Within vdW-DF-cx, O5SnW (I4mm) (pressurized to 15 GPa) (remark: doubtful: it relaxed to a cell whose proportions differ from the given one's by over 8%) is found to have a calculated band gap of 0.0 eV.
AlCu2InO4 (P-3m1) ((0001) in-plane biaxial strain of -0.8%) was studied in HSE03, where its calculated band gap equals 1.8 eV.
Sn2ScTaO6 (P4/mmm) was studied in MACE-MPA-0 (machine-learned potential), where its mean atomic volume equals 14 Å³/atom.
Within HSE06 hybrid DFT, LuMgO4Sc (I4mm) is found to have a calculated band gap of 4.2 eV.
CGe2Pb (P3m1) ((0001) in-plane biaxial strain of -3%) was studied in r2SCAN meta-GGA, where its DOS near EF (about ±0.2 eV) equals 0.382 states/eV per atom and its average Fermi velocity equals 6.549 10⁵ m/s.
In the lab, Nb2O5 (C2/c) shows a volume of 11.91 Å³/atom (diffraction). Within SevenNet-l3i5+D3(BJ) (machine-learned potential), Nb2O5 (P2/m) is found to have a mean atomic volume of 14 Å³/atom.
Within PET-OMAD-S (machine-learned potential), MgCd2SSe2 (Imm2) is found to have a lowest zone-centre optic mode frequency (negative when imaginary) of 40.76 cm-1.
Li2O6TaV (R3) (with the lattice vectors of Li2TaNbO6) was studied in HSE06+D3(BJ), where its calculated minimum direct energy gap equals 3.986 eV.
Experiment gives Ga0.5In0.5P (alloy, F-43m) a band gap of 1.9 eV (298 K, direct, random alloy (disordered Ga/In)). InGaP2 (P3m1) (P3m1 order with 25% unlike pairs) was studied in HSE06@PBE, where its calculated band gap equals 1.5 eV.
B3EuLiS6 (Cc) was studied in PBE+U, where its lattice constant a equals 15.02 Å, its cell parameter along the b axis equals 8.743 Å, its c-axis lattice parameter equals 8.078 Å and its cell angle beta (conventional cell) equals 116.7 deg.
Within PET-OMat-S (machine-learned potential), N6Sc5Y (C2/m) is found to have a mean atomic volume of 12 Å³/atom.
Within DFT (PBEsol), ordered Cd0.25Zn0.75O (P3m1) ((0001) in-plane biaxial strain of +0.75%) is found to have a lattice constant a of 3.318 Å, a c-axis lattice parameter of 10.80 Å, a calculated density of 6.005 g/cm^3, an average nearest-neighbour interatomic distance of 1.989 Å, a minimum first-shell coordination distance d_min of Cd of 2.145 Å and a maximum first-shell Cd–neighbour separation r_max of 2.206 Å.
GeO6Ti2 (C2) was studied in vdW-DF2, where its B0 equals 19 GPa.
Experimentally, unstrained BaO3Zr (Pm-3m) has a volume of 14.73 Å³/atom (diffraction). Within DFT (PBEsol), cubic BaO3Zr ((111) in-plane biaxial strain of -2%) is found to have a mean atomic volume of 14 Å³/atom.
Hg6S2SeTe3 (P31m) ((10-10) in-plane biaxial strain of -1.5%) was studied in PET-OMAD-S+D3(BJ) (machine-learned potential), where its energy difference ΔE with respect to the unstrained lattice equals 1.897 meV/atom and its average in-plane stress (σxx + σyy)/2 (tensile > 0) equals -0.592 GPa.
Within DFT-LDA, ordered Ba0.5Ca0.5F2 (P4/mmm) ((001) in-plane biaxial strain of +2%) is found to have an electron effective mass m* of 0.59 m0.
In experiments on CoMnP (Pnma), the volume is 11.68 Å³/atom (diffraction). Within MACE-MPA-0 (machine-learned potential), CoMnP (P-62m) is found to have a mean atomic volume of 11 Å³/atom.
Sr2InTaO6 (C2/m) (+3% biaxial strain in the (100) plane) was studied in PET-OMat-S+D3(BJ) (machine-learned potential), where its energy difference ΔE with respect to the unstrained lattice equals 21.00 meV/atom and its average in-plane stress (σxx + σyy)/2 (tensile > 0) equals 7.825 GPa.
Ti3MoSi4 (Pmmm) was studied in DFT (PBE), where its calculated band gap equals 0.0 eV.
HfNbS8V2 (P2/m) was studied in DFT (PBEsol) (remark: doubtful: the cells may be in different spin or electronic states, so their differences needn't come from the stated change), where its DOS near EF (about ±0.4 eV) equals 0.615 states/eV per atom.
Within PET-MAD-S 1.6 (machine-learned potential), hexagonal La2O3 (P-3m1) (+2% uniaxial strain along [1-100]) is found to have an energy difference ΔE with respect to the unstrained lattice of 1.045 meV/atom and a tension-positive uniaxial stress of 1.045 GPa.
Within HSE06@PBE, Na3SbSeS3 (R3m) (-0.75% biaxial strain in the (0001) plane) is found to have a calculated band gap of 2.8 eV.
HfNi6Ta (P-6m2) ((11-20) in-plane biaxial strain of -1%) was studied in DFT (PBEsol), where its mean atomic volume equals 12 Å³/atom.
N5NbTi4 (C2/m) ((100) in-plane biaxial strain of +0.75%) was studied in DFT (PBE), where its maximum first-shell Nb–neighbour separation r_max equals 2.196 Å and its perpendicular strain ε⊥ along the (100) normal equals -0.532 %.
HfTaO4 (P4/mmm) was studied in DFT (PBEsol) (remark: without LO-TO splitting), where its highest-frequency Γ mode without LO–TO splitting equals 586 cm-1.
Within PET-OMat-S (machine-learned potential), C3Si2Ti (I-4m2) ((001) in-plane biaxial strain of -2%) is found to have a mean atomic volume of 11 Å³/atom.
SnSi4C5 (P3m1) was studied in GW (G₀W₀@PBE), where its calculated minimum direct energy gap equals 3.032 eV.
Within r2SCAN meta-GGA, Pb3Sb8Si3 (Pm) is found to have a calculated band gap of 0.0 eV.
Within PET-OMAD-S+D3(BJ) (machine-learned potential), Al2As3Ga (P3m1) (uniaxial strain ε = +0.8% along [1-100]) is found to have a mean atomic volume of 22 Å³/atom.
Within DFT (PBE), LiBS2 (I-42d) (remark: without LO-TO splitting) is found to have a highest-frequency Γ mode without LO–TO splitting of 670 cm-1.
Within r2SCAN meta-GGA, FeNbSe4 (P-6m2) ((0001) in-plane biaxial strain of +1.2%) is found to have a DOS near EF (about ±0.2 eV) of 0.630 states/eV per atom, a degree of spin polarisation around EF of 5.63 % and a largest single-site spin moment (m_max) of 2.578 μ_B.
MnCu (R-3m) was studied in PET-OMat-S (machine-learned potential), where its enthalpy of formation equals 0.2 eV/atom.